[r2SCAN] Sn2Ti2Te3SSe4 (space group P1): atomic volume = 33.1 A^3/atom
[HSE03] TaNbSi (space group I4/mmm): atomic volume = 16.6 A^3/atom
[HSE06+D3(BJ)] 2H-TaS2, under uniaxial strain of +1.5% in the [11-20] direction: atomic volume = 18.1 A^3/atom [observed: unstrained TaS2 (P63/mmc): volume 19.18 Å³/atom (diffraction)]
[MACE-MPA-0 (machine-learned potential)] CrBaF6 (space group R-3m), +0.5% (0001) biaxial strain: atomic volume = 15.3 A^3/atom [observed: unstrained CrBaF6 (R-3m): volume 13.83 Å³/atom (diffraction)]
[rev-vdW-DF2] Sn3Si6C (space group Imm2), +2% biaxial strain in the (001) plane: atomic volume = 22.8 A^3/atom
[PET-MAD-S 1.6+D3(BJ) (machine-learned potential)] SbPS (space group P1): atomic volume = 26.5 A^3/atom
[HSE06] Al3N2P (space group I-4m2): atomic volume = 13.1 A^3/atom
[PBEsol] Zn4MoZr (space group F-43m): atomic volume = 14.6 A^3/atom